| Crystal | Symmetry | System | lab value | Functional | Remark | Result |
|---|---|---|---|---|---|---|
| Ga₂InAs₃ | P3m1, trigonal | - | - | r2SCAN meta-GGA | - | frequency of the lowest Γ-point optical mode (negative values denote imaginary frequencies) 46.52 cm-1; Tr(κ_L)/3 at room temperature 20.33 W m⁻¹ K⁻¹; κ_L perpendicular to c at room temperature 21.98 W m⁻¹ K⁻¹; c-axis κ_lat at room temperature 17.03 W m⁻¹ K⁻¹; directionally averaged lattice thermal conductivity at room temperature without isotope scattering 20.55 W m⁻¹ K⁻¹ |
| CeCuGe | P6₃/mmc, hexagonal | biaxial ε_∥ = -0.8%, (0001) plane | unstrained CeCuGe (P63/mmc): ordered moment 1.11 μB (for Ce, 1.5 K, neutron powder diffraction) | HSE06 hybrid DFT | - | DOS near E_F (about ±0.2 eV) 0.151 states/eV per atom; spin polarization near the Fermi level 48.06 %; maximum atom-resolved spin moment 0.998 Bohr magnetons; strain energy 1.681 meV per atom; average in-plane normal stress (+ tensile, − compressive) -1.565 GPa |
| NaMg₂AlS₄ | I-42m, tetragonal | - | - | DFT (PBEsol) | - | electron band mass 0.27 m_0 |
| MgGeAs₂ | I-42d, tetragonal | under 1.5 GPa pressure | - | HSE06 hybrid DFT | without LO-TO splitting | highest-frequency Γ mode without LO–TO splitting 304 cm-1 |
| SnCdSeTe | P4mm, tetragonal | - | - | rVV10 | - | DOS near E_F (about ±0.2 eV) 0.228 states/eV per atom; mean Fermi speed 5.639 10⁵ m/s |
| spinel Mg₂GeO₄ | - | under 3 GPa pressure | Mg2GeO4 (spinel, Fd-3m): optical gap 5.1 eV (film, spectroscopic ellipsometry) | HSE06@PBE | - | calculated band-gap energy 5.27 eV |
| Au2Te2Se | C2/m | - | - | HSE06 hybrid DFT | - | frequency of the lowest Γ-point optical mode (negative values denote imaginary frequencies) -46.89 cm-1 |
| tetragonal LaC2 | I4/mmm | - | - | DFT (PBEsol) | without LO-TO splitting | highest-frequency Γ mode without LO–TO splitting 1656 cm-1 |
| K₃Br₂Cl | Cmcm, orthorhombic | - | - | r2SCAN meta-GGA | - | frequency of the lowest Γ-point optical mode (negative values denote imaginary frequencies) 62.00 cm-1; ⟨ε_∞⟩ 2.383; static refractive index n(0) averaged over directions 1.544 |
| Cs2NaLuI6 | Fm-3m | - | - | N12 | - | B_0 12 GPa |
| FePdCu₂ | P4mm, tetragonal | under uniaxial strain of +1% in the [100] direction | - | WC | - | DOS near E_F (about ±0.2 eV) 0.602 states/eV per atom; mean Fermi speed 4.195 10⁵ m/s; spin polarization near the Fermi level -46.65 %; maximum atom-resolved spin moment 2.851 Bohr magnetons |
| Zr₅Pt₃ | P-4m2, tetragonal | - | Zr5Pt3 (P63/mcm): band gap 0 eV (a metal, no gap) | r2SCAN meta-GGA | - | calculated band-gap energy 0.00 eV |